Task: estimate the PBE+D3(BJ) result for a sheet of GaS [P63mc] (3 layers).
Answer: theoretical smallest direct gap 1.930 eV
When bulk GaS (P63/mmc) is measured, the smallest direct gap is 2.83 eV (single crystal, 298 K, peak position, possibly excitonic, reflection peak).

Q: What does HSE06@PBE give for the (110) facet of stishovite (SiO2) [P4_2/mnm] (8.8 Å thick layer)?
A: The theoretical smallest direct gap is 5.621 eV.
When bulk SiO2 (P42/mnm) is measured, the optical gap is 8.75 eV (single crystal, 290 K, optical absorption threshold).

Q: What does GLLB-SC give for Cd3MgS2Se2 [Cm]?
A: The theoretical smallest direct gap is 2.281 eV.

Task: estimate the HSE06 result for brookite TiO2 (010) (13.8 Å thick layer).
Answer: theoretical smallest direct gap 3.862 eV
Experimentally, bulk TiO2 (brookite, Pbca) has a band gap of 3.13 eV.

Task: estimate the HSE06@PBE result for an atomically thin sheet of GaInSe2 [P6_3mc] (3 ML).
Answer: theoretical smallest direct gap 1.444 eV

Task: estimate the r2SCAN result for orthorhombic BaCl2 (001) [Pnma] (18.7 Å thick layer).
Answer: theoretical smallest direct gap 5.707 eV

Task: estimate the HSE06+D3(BJ) result for the (100) surface of SnSiO4 [Pmn21] (4.5 Å film) (remark: doubtful: the cell's symmetry or starting geometry may have kept it from a lower structure).
Answer: theoretical smallest direct gap 0.772 eV

Task: estimate the LDA result for Pb4SnSe5 [R-3m] (remark: doubtful: the gap is so narrow that the bands may be crossed or inverted).
Answer: theoretical smallest direct gap 0.134 eV